Crystal  Symmetry  System  observed  Theory  Remark  Result
Bi$_3$TiBa(10$\bar{1}$0) surface  P6$_3$/mmc, #194  13.0 Å film  -  BEEF-vdW  -  work function 3.83 eV
Si  P4$_3$2$_1$2, #96  -  Si (Fd-3m): volume = 20.02 Å³/atom (298 K, diffraction)  HSE06 hybrid DFT  -  volume per atom 18.0 A^3/atom
AgPt$_2$Te$_3$(0001) surface  P$\bar{3}$m1, #164  5.2 Å film  -  r2SCAN meta-GGA  -  surface energy σ 0.19 J/m2
Mg2Pd3Sn  P-3m1  -  -  GGA-PBEsol  -  K$_0$ 122 GPa
Zr$_3$Hf$_2$S$_7$Se$_3$  -  substitutional vanadium impurity at the Hf site (next to 2 S and 4 Se) in a sheet, 1 in 4  -  HSE06 hybrid DFT  -  substitution energy 2.37 eV
fcc Fe  Fm-3m  Co substituting for Fe, 6.25% Co  -  PBEsol+DMFT  -  long-time d-shell moment in the paramagnet (maximum over sites) 1.631 Bohr magnetons; max. d-shell μ$_{inst}$ 2.344 Bohr magnetons
CuUGe(11$\bar{2}$0) surface  P$\bar{6}$m2, #187  6.1 Å film  -  GGA-PBEsol  -  magnetic moment per atom 0.93 Bohr magnetons per atom
Fe$_9$Ge(010) surface  C2/m, #12  4.0 Å film  -  HSE06 hybrid DFT  -  work function 4.46 eV
Mn$_2$GeBr$_6$  C2/m, #12  -  -  r2SCAN+rVV10  -  max. atomic spin moment m$_s$ 4.607 Bohr magnetons
Cu$_5$Pd$_6$Ge(010) surface  Cmmm, #65  18.9 Å film  -  r2SCAN+D3(BJ)-ATM  -  work function 4.84 eV
TaFeBa$_2$O$_6$  P4/mmm, #123  -  -  AM05  not the ground state  D(E) averaged from about 0.4 eV below to about 0.4 eV above E$_F$ 0.210 states/eV per atom; spin polarization ratio near the Fermi energy -47.33 %; max. atomic spin moment m$_s$ 3.421 Bohr magnetons
MgZr3Sc3Sn  Pm  -  -  r2SCAN meta-GGA  -  aggregate shear-wave velocity V$_S$ 2.832 km/s; Debye temperature derived from elastic moduli 331.2 K
Ni$_5$Co$_2$Fe  Cmmm, #65  -  -  DFT-LDA  -  magnetic moment per atom 1.12 Bohr magnetons per atom
SnCdKCs  Amm2, #38  $\mathrm{v_{Cs}}^{0}$, 32-atom cell, from the pure elements  -  GGA-PBEsol  -  ΔE$_f$ 1.23 eV
orthorhombic NaLaC2O6  Pmc21  B_C (site 1 of 2), 1 out of 8  -  GGA-PBEsol  doubtful: the moment doesn't fit the electron count, so bands are partly filled on this k-mesh  total spin magnetic moment of the cell 0.521 Bohr magnetons; max. atomic spin moment m$_s$ 0.051 Bohr magnetons
Cu$_2$Ni$_3$Co(11$\bar{2}$0) surface  P3m1, #156  3.7 Å film  -  GGA-PBEsol  -  D(E) averaged from about 0.2 eV below to about 0.2 eV above E$_F$ 1.300 states/eV per atom; spin polarization ratio near the Fermi energy -69.76 %; max. atomic spin moment m$_s$ 1.953 Bohr magnetons
Sn$_4$TiPd$_3$La$_2$  C222, #21  $\mathrm{Pb_{Sn}}$ (site 2 of 3), 1 in 12  -  SevenNet-0 (machine-learned potential)  -  substitution energy 0.59 eV
RhLaSi$_2$(001) surface  Cmcm, #63  8.4 Å film  -  SOGGA  -  D(E) averaged from about 0.2 eV below to about 0.2 eV above E$_F$ 0.604 states/eV per atom
Au13Cu3  Amm2  neutral Au vacancy (site 2 of 7), 32-atom cell, Au-rich  -  r2SCAN meta-GGA  -  ΔE$_f$ 0.45 eV
Zn$_4$Ag  C2/m, #12  $\mathrm{Zn_{Ag}}^{0}$, 30-atom cell, Zn-rich  -  GGA-PBEsol  -  ΔE$_f$ 0.31 eV
AgTbTe$_2$  P$\bar{4}$2$_1$m, #113  -  -  DFT-LDA  not the ground state  magnetic moment per atom 1.51 Bohr magnetons per atom
Sn$_2$PdCo(10$\bar{1}$0) surface  P$\bar{3}$m1, #164  13.6 Å film  -  GGA-PBEsol  -  average nearest-neighbour interatomic distance 2.564 Å; film thickness (nucleus to nucleus) 12.04 Å; minimum distance between any two atoms 2.483 Å
MoSc$_6$O$_{12}$  R$\bar{3}$, #148  $\mathrm{Mn_{Sc}}$, 1 in 18  -  HSE06 hybrid DFT  doubtful: the result may have an error that comes from the set-up or the analysis  mean dopant-site bond length (CN = 6) 2.106 Å
Pb$_2$BeMgAs$_4$  I$\bar{4}$, #82  -  -  HSE06 hybrid DFT  -  volume per atom 25.9 A^3/atom